Computed values

ordered Cd0.2Zn0.8Se0.2Te0.8 (space group R3m, no. 160), +2.4% biaxial strain in the (10-10) plane, other dimensions held | Stillinger-Weber (force field) (remark: without LO-TO splitting) | top zone-centre optical mode 288 1/cm
L10 FePt, +3% uniaxial strain along [100] | AM05 | density of states within about 0.2 eV of the Fermi energy 0.692 states/eV per atom | average vF 4.770 10⁵ m/s | spin polarization near the Fermi level -43.99 % | maximum local spin moment 2.887 μB | uniaxial normal stress (compression negative) 8.040 GPa [observed: FePt (P4/mmm): ordered moment = 2.8 μB (for Fe, by neutron diffraction, on a bulk sample)]
Fe3Si (space group Fm-3m, no. 225), -1.2% uniaxial strain along [110] | hybrid DFT (HSE06) | calculated band-gap energy 0.0 eV [observed: unstrained Fe3Si (Fm-3m): band gap = 0 eV (metallic, no gap)]
Al2Ir6Zn3Zr (space group Immm, no. 71) | PET-OMat-S (machine-learned potential) | polycrystalline shear wave velocity 2.627 km s⁻¹ | θD from the mean sound velocity 357.7 K
OSc6Sn2 (space group Fm-3m, no. 225) | DFT-LDA | average volume per atom 19 Å3/atom
ordered Ga0.2Al0.8P0.2As0.8 (space group Imm2, no. 44), at 6 GPa | r2SCAN+D3(BJ)-ATM+SOC | average volume per atom 21 Å3/atom
Hf4N2SnZn (space group P-6m2, no. 187) | SevenNet-l3i5 (machine-learned potential) | heat of formation -1.1 eV per atom
F5HgIn (space group Cmcm, no. 63) | hybrid DFT (HSE06) | calculated density 6.585 g/cm³ | mean nearest-neighbour distance 2.144 Å | lattice constant a 7.331 Å | unit-cell edge length b 8.352 Å | lattice constant c 6.761 Å | mean separation ⟨d⟩ between mercury and its 6 closest neighbors 2.342 Å
AsNbSc (space group P4/nmm, no. 129) | RPA@r2SCAN | heat of formation -0.9 eV per atom
ordered Ga0.25In0.5Al0.25N (space group I-4, no. 82) | PET-OMAD-S (machine-learned potential) | bulk elastic modulus 159 GPa
NaAg4Cl5 (space group I4/mmm), +1.5% uniaxial strain along [001] | DFT (PBEsol) | E_strained − E_unstrained 0.627 meV/atom | uniaxial normal stress (compression negative) 0.642 GPa
Ag2Sc3Zn (space group P4/mmm, no. 123) | hybrid DFT (HSE06) | average volume per atom 20 Å3/atom
ordered Ga0.8Al0.2Sb (space group R3m, no. 160) | rMS-RPBEl (remark: doubtful: the gap is so narrow that the bands may be inverted) | average electron effective mass 0.02 m₀
ordered Hg0.2Zn0.8S0.2Se0.8 (space group I-4m2, no. 119) | MS1 | calculated band-gap energy 1.0 eV
ordered VOI0.5Br1.5 (space group P1, no. 1) | HISS | total magnetic moment per atom 0.2 μB/atom
CdHgMgS3 (space group Imm2, no. 44), on the lattice of MgHgZnS3 | DFT (r2SCAN) | calculated band-gap energy 1.6 eV
ordered Si0.25Ge0.75 (space group R3m, no. 160), +3% biaxial strain in the (0001) plane | hybrid DFT (HSE06) | calculated lowest direct band-gap energy E_dir 0.377 eV | E_strained − E_unstrained 22.72 meV/atom | mean in-plane normal stress in the tension-positive convention 5.189 GPa
CaCuO2 (space group P4/mmm, no. 123), +1% uniaxial strain along [100] | rev-vdW-DF2 | average volume per atom 12 Å3/atom
ordered ZrS1.5Se0.5 (space group Pm, no. 6) | rVV10 | hole effective mass mh* harmonically averaged over directions 0.676 m₀ | modulus of rigidity (Hill average) 23.38 GPa | aggregate Young's modulus Y (VRH) 58.05 GPa | isotropic Poisson ratio (VRH) 0.241
Mg4Cu4As3P (space group I4mm) | PET-OMAD-S (machine-learned potential) (remark: without LO-TO splitting) | top zone-centre optical mode 297 1/cm
Cu2MgS2Se2Si (space group Fmm2, no. 42) | DFT (PBEsol) | lowest zone-centre optic mode frequency (negative when imaginary) 59.57 1/cm
Mg2In (space group Pmmn) | DFT (PBEsol) | bulk elastic modulus 43 GPa
AsRbZn (space group P-6m2, no. 187) | DFT (PBEsol) (remark: without LO-TO splitting) | top zone-centre optical mode 238 1/cm
P3Y2Zr (space group I4/mmm, no. 139), -1% biaxial strain in the (001) plane | N12 | density of states within about 0.2 eV of the Fermi energy 0.248 states/eV per atom | E_strained − E_unstrained 4.263 meV/atom | mean in-plane normal stress in the tension-positive convention -3.319 GPa